How well do first-principles methods describe C4H8N16O2 (P-1)?

Volume. Calculations give 9.4 Å³/atom with r2SCAN+rVV10. Measurements give 9.30 Å³/atom (298 K, diffraction).